First-principles data

Ta3Ti2CN4 (P-6m2) / hybrid DFT (HSE06) / theoretical E_g: 0.0 eV
titanium niobium phosphide (TiNbP2) (R3m) / DFT-PBEsol / ΔH_f: -1.1 eV/atom
Mg4STe3 (Amm2) / LDA+SOC / theoretical E_g: 1.3 eV
calcium silver phosphide (CaAg2P) (Cm) / HISS / theoretical E_g: 0.0 eV
scheelite-type scandium vanadate, -0.75% biaxial strain in the (001) plane / r2SCANh / volume: 10 Å3/atom; vs experimental value: unstrained ScVO4 (I41/amd): volume = 11.79 Å³/atom (296 K, diffraction)
NBrCl (P-1), +1.6% biaxial strain in the (100) plane / GLLB-SC / theoretical smallest valence-to-conduction band gap at the same k-point: 3.510 eV
Pt7Ni intermetallic (Fm-3m) / DFT (r2SCAN) / density of electronic states g(E) within roughly 0.2 eV on either side of the Fermi level: 1.377 states/eV per atom / spin polarisation near the Fermi level: -32.78 % / largest atomic spin magnetic moment: 1.139 Bohr magnetons
ordered Sn0.375Si0.625 (R3m), on the lattice of Ge3Si5 / hybrid DFT (HSE06) / theoretical E_g: 0.0 eV
AlB4N4P (R3m), +3.6% shear strain between [11-20] and [1-100] / HISS (remark: doubtful) / theoretical E_g: 0.6 eV
ZrSn3Te5Se3 (P1) / OFR2 (remark: doubtful: it includes the strain energy of another functional's geometry) / ΔH_f: -0.4 eV/atom
strontium iridium palladium nitride (Sr2IrPdN2) (Pmmm) / optB88-vdW (remark: doubtful: it includes the strain energy of another functional's geometry) / ΔH_f: -0.7 eV/atom
Sr2K3TlO4 (Cm) / r2SCAN+D3(BJ) / mean high-frequency relative permittivity: 3.884 / directionally averaged long-wavelength refractive index: 1.971